First-principles data

- Pb₅SrTe₆ (C2/m), (001) in-plane biaxial strain of +3%: hybrid DFT (HSE06) longest Sr bond length in the first coordination shell 3.351 Å, out-of-plane strain ε⊥ for the (001) orientation -3.160 %
- Sn₂GeSi₅ (Imm2): DFT-PBEsol ΔEf 0.1 eV per atom
- Rh2HgGa (P42/mmc): v2-sregTM calculated Eg 0.0 eV
- NiPdGe₂ (P2₁/m), -1.2% axial strain in the [001] direction: DFT (r2SCAN) electronic DOS in a window of about ±0.2 eV centered on the Fermi energy 0.315 states/eV per atom, total energy per atom referenced to zero strain 0.810 meV/atom, longitudinal stress in uniaxial tension (+) or compression (−) -1.515 GPa
- AgRbC₂ (P4/mmm): PET-MAD-S 1.6+D3(BJ) (machine-learned potential) c44 2.07 GPa, Poisson's ratio (Hill) 0.301
- CuCa (Pm3̄m): hybrid DFT (HSE06) ΔEf 0.0 eV per atom
- AgCa (Pm3̄m): SevenNet-0 (machine-learned potential) modulus of rigidity (Hill average) 15.52 GPa, Young's modulus (Voigt–Reuss–Hill average) 41.10 GPa, c11 55.97 GPa, c12 30.46 GPa, c44 17.70 GPa, Poisson's ratio (Hill) 0.324
- C₇H₈O₂S (P1̄): rVV10 atomic volume 10 Å³ per atom [experiment: volume = 10.32 Å³/atom (293 K, diffraction)]
- OsSrF₆ (R3̄m): hybrid DFT (HSE06) lowest zone-center optical phonon frequency (negative if imaginary) -427.7 cm⁻¹
- C8H7SbTe2 (P21), -1.5% biaxial strain in the (001) plane: r2SCAN+D3(BJ) atomic volume 14 Å³ per atom
- PdV₃N (Pm3̄m): DFT (r2SCAN) Poisson's ratio (Hill) 0.324, polycrystalline P-wave velocity 7.073 km/s, polycrystalline shear wave velocity 3.608 km/s, θD from the mean sound velocity 525.9 K
- NiTeBr (R3m): hybrid DFT (HSE06) calculated Eg 0.0 eV
- Mg₂Pb₅Se₂Te₅ (R3m), (0001) in-plane biaxial strain of +0.5%: SevenNet-0 (machine-learned potential) atomic volume 31 Å³ per atom
- Sn₇C (Pmm2): MS0 atomic volume 29 Å³ per atom
- Li₂MgGeS₄ (I4̄2m): MACE-MPA-0 (machine-learned potential) ΔEf -1.0 eV per atom
- GaIn₃Y₄O₁₂ (P1̄): DFT (r2SCAN) calculated Eg 3.5 eV
- IrZrLiSi (F4̄3m): DFT-PBEsol ΔEf -0.8 eV per atom
- Ni₅Mn₄ (I4/mmm): MEAM (force field) (remark: not the ground state; without LO-TO splitting) maximum zone-center phonon frequency (no LO-TO splitting) 252 cm⁻¹
- C₁₀H₄Br₄N₂ (Cc): HSE06+D3(BJ) (remark: doubtful: the cell isn't fully relaxed; without LO-TO splitting) maximum zone-center phonon frequency (no LO-TO splitting) 3237 cm⁻¹
- Sc2PBi (P63/mmc): hybrid DFT (HSE06) atomic volume 23 Å³ per atom
- Sn₂Be₂P₃As (C2): PET-OMAD-S (machine-learned potential) lowest zone-center optical phonon frequency (negative if imaginary) 91.98 cm⁻¹
- Si₂CN₄ (Aea2): GFN1-xTB (tight binding) (remark: doubtful) orientationally averaged effective hole mass (harmonic average) 2.676 m0
- SnZn₂Se₄ (I4̄2m): MS1 CBM effective mass 0.18 m0
- GaPtSc₂ (P4/mmm): DFT (LDA) electronic DOS in a window of about ±0.2 eV centered on the Fermi energy 0.481 states/eV per atom, average Fermi velocity 4.723 10⁵ m/s
- AgRaSF (P4/nmm), +3% axial strain in the [001] direction: HSEsol calculated lowest direct band-gap energy E_dir 2.096 eV
- Rh₂NiHf₃ (P4/mmm): MACE-MPA-0 (machine-learned potential) c44 46.65 GPa, Poisson's ratio (Hill) 0.390, polycrystalline P-wave velocity 3.983 km/s, polycrystalline shear wave velocity 1.694 km/s, θD from the mean sound velocity 221.6 K
- Mo₂W₃Ta₃ (Immm), +2.4% axial strain in the [001] direction: PET-OMat-S (machine-learned potential) total energy per atom referenced to zero strain 6.551 meV/atom, longitudinal stress in uniaxial tension (+) or compression (−) 5.277 GPa
- CoPd₂Ni (I4/mmm): DFT-PBEsol lowest zone-center optical phonon frequency (negative if imaginary) 140.8 cm⁻¹
- PtS₂O₈ (C2/m): r2SCAN+rVV10 calculated lowest direct band-gap energy E_dir 2.328 eV
- MgNa₂GeS₄ (I4̄2m): hybrid DFT (HSE06) ΔEf -1.0 eV per atom
- ZrTiS4 (P2/m), -1.5% biaxial strain in the (100) plane: optB88-vdW total energy per atom referenced to zero strain 5.080 meV/atom, direction-averaged in-plane stress σip (positive for tension) -2.622 GPa
- Ni3Fe2Co (Cm): MACE-MPA-0 (machine-learned potential) ΔEf 0.0 eV per atom